First-principles data

Compound & Space group & System & Theory & Result & experimental value \\
\hline
Hf3N4 & Imma & - & PBEsol & compression modulus 224 GPa & Hf3N4 (I-43d): bulk modulus 227 GPa (powder, compression measurements) \\
ZnAl2GeN4 & P-42m & - & r2SCAN & calculated density 4.76 g cm⁻³; formation energy with respect to competing phases 37 meV atom⁻¹; atomisation energy per atom 4.91 eV/atom & - \\
rock-salt calcium sulfide & - & (100) surface plane & r2SCAN+rVV10 & ionization potential (IP) 5.08 eV & - \\
Ba$_8$SnO$_6$ & No. 139 & (100) surface plane & r2SCAN & surface energy 0.40 J m-2 & - \\
Ca$_6$La$_{14}$BeSn$_7$O$_{42}$ & No. 146 & - & HSE06 & net spin moment 0.00 μB/atom & - \\
zinc orthotellurate (Zn$_3$TeO$_6$) & No. 148 & - & r2SCAN & heat of formation -1.46 eV/atom & - \\
HfGeSe & No. 129 & - & r2SCAN+rVV10 & shear modulus 81 GPa; elastic modulus 199 GPa & - \\
NiBe$_3$ & No. 71 & - & r2SCAN & compression modulus 162 GPa & - \\
LiCr4Mo(CO)20(C2HNF2)3(CN)F2 & P1 & - & r2SCAN+rVV10 & V/N 13.3 Å³/atom & - \\
Mg$_9$PtSi$_{10}$P$_{20}$ & No. 82 & - & G0W0 with spin-orbit coupling & theoretical bandgap energy 1.29 eV & - \\
W$_3$BeB$_3$ & No. 63 & - & r2SCAN, with the LDA for the positron & bulk positron lifetime 97 ps & - \\
Cs$_2$Mo$_3$Re$_3$Sb$_3$Se$_3$ & No. 174 & - & r2SCAN+rVV10 & heat of formation -0.39 eV/atom & - \\